r²SCAN predicts that WC-type MoN has a V/N of 10.1 Å³/atom. Experimentally, MoN (P63mc) has a volume of 10.01 Å³/atom (diffraction).
r²SCAN predicts that V2Cu3O8 (space group P-1) has a V/N of 10.6 Å³/atom. In experiments on it, the volume is 11.98 Å³/atom (diffraction).
r²SCAN gives Mn6Y2O9 (space group C2/m) a V/N of 12.5 Å³/atom.
r²SCAN predicts that In2Rh3Y (space group P-3m1) (no spin) has a V/N of 17.5 Å³/atom.
r²SCAN gives Pd5Ca (space group P6/mmm) a V/N of 17.9 Å³/atom. When Pd5Ca (P6/mmm) is measured, the volume is 16.15 Å³/atom (diffraction).
r2SCAN+rVV10 gives InO2H (space group Pmn2_1) a V/N of 9.9 Å³/atom. Experiment gives it a volume of 9.80 Å³/atom (diffraction).
r2SCAN+rVV10 predicts that DyB2O4I (space group P-1) has a V/N of 15.9 Å³/atom.
r2SCAN+rVV10 predicts that Fe2SrOS2 (space group Pmmn) has a V/N of 18.4 Å³/atom.
r²SCAN predicts that Ti6AlGe (space group P-6m2) has a V/N of 16.2 Å³/atom.
HSE predicts that Zr2N2S (space group P63/mmc) has a V/N of 14.4 Å³/atom. When it is measured, the volume is 14.47 Å³/atom (diffraction).
r²SCAN gives cubic double perovskite InBiCs2Br6 a V/N of 41.2 Å³/atom.
PBE0 predicts that MgHfF6 (space group P4/mmm) has a V/N of 16.2 Å³/atom.
r²SCAN gives InAu3Na2 (space group P6_3/mmc) a V/N of 21.2 Å³/atom.
r²SCAN gives WTaB2O8 (space group I-4m2) a V/N of 8.9 Å³/atom.
r2SCAN+D4 gives GeICl (space group P3m1) a V/N of 30.7 Å³/atom.
r²SCAN predicts that SnTlS2 (space group Fd-3m) has a V/N of 24.9 Å³/atom.